r2SCAN gives NiAl (nickel monoaluminide) in Pnma, orthorhombic an enthalpy of formation of -0.57 eV/atom. Experiment gives NiAl (Pm-3m) a formation enthalpy of -120 kJ/mol (give or take 0.041, by oxide melt solution calorimetry).

HSE06 gives Ga7Se10 in C2, monoclinic a calculated energy gap of 1.89 eV.

r2SCAN predicts that the (110) surface plane of TaK3O4 in Pmn21, orthorhombic has a surface energy per unit area of 0.25 J/m^2.

r2SCAN predicts that Nb2O5 (niobia) in C2/c, monoclinic has a bulk modulus K of 176 GPa.

r2SCAN predicts that TaMg2N3 in C2/m, monoclinic has an enthalpy of formation of -1.32 eV/atom.

HSE06 gives Nb6Mg3O11 in P-3m1, trigonal a net magnetic moment μ of 0.00 μB/atom.

r2SCAN+rVV10 gives CdP2 in P41212 an enthalpy of formation of -0.18 eV/atom.

r2SCAN predicts that ZnRu2Ta in Fm-3m, cubic has a calculated energy gap of 0.00 eV.

r2SCAN+rVV10 gives TiGeO4 in I-4m2, tetragonal (remark: no self-trapped carrier was found) an EST (electron) of 0.00 eV.

r2SCAN gives K6Rb6Cs2Si4Te3F24 in I4mm, tetragonal a net magnetic moment μ of 0.00 μB/atom.

HSE06 predicts that W8PdO23 in P1, triclinic has an enthalpy of formation of -1.95 eV/atom.

r2SCAN predicts that Zn24S23 in Cm, monoclinic (spin-paired calculation) has a mass density of 4.16 g/cm³ and a cohesion energy of 3.12 eV/atom.

r2SCAN+rVV10 gives CuKSe in P63/mmc, hexagonal a net magnetic moment μ of 0.00 μB/atom.

r2SCAN+D4 predicts that Hf3ScCuGe4Se12 in P21, monoclinic has a volume per atom of 25.2 Å^3/atom.

r2SCAN gives LaHf2N3 in P63/mmc a shear modulus of elasticity of 142 GPa and an elastic modulus (E) of 344 GPa.

r2SCAN gives AlMgBaLiGeN4 in I-4, tetragonal a mass density of 4.66 g/cm³, an E_hull (compound itself excluded from the hull) of 4 meV per atom and a cohesion energy of 4.49 eV/atom.

r2SCAN gives the (20-21) surface of Mn2Au2OS3 in P-6m2 a surface energy per unit area of 0.41 J/m^2.

r2SCAN+D4 predicts that the (201) surface plane of BiGeSe2I in C2/m, monoclinic (different surface termination) (remark: may be polar) has a surface energy per unit area of 0.36 J/m^2.

r2SCAN gives Hg4Zr5C2N2 in P3m1, trigonal an enthalpy of formation of -0.94 eV/atom.

r2SCAN gives the (101) surface plane of Al2CuPN4 in I-4, tetragonal a surface energy per unit area of 2.27 J/m^2.

r2SCAN+rVV10 predicts that the (201) surface plane of MgAc2SiN4 in Pnma, orthorhombic has a semilocal electron affinity χ = E_vac − EC of 1.82 eV and a semi-local DFT ionization potential (IP) of 2.97 eV.

r2SCAN+rVV10 predicts that CuY2CsTe2Se2 in P3m1, trigonal has a mass density of 5.42 g/cm³, an E_hull (compound itself excluded from the hull) of 98 meV per atom and a cohesion energy of 4.49 eV/atom.

HSE06 predicts that Tl3SbS3 in R3m has a calculated energy gap of 1.02 eV. In experiments on it, the band gap is 1.8 eV.

r2SCANh gives Sn14Ti4RhBiO40 in P1, triclinic an enthalpy of formation of -2.05 eV/atom.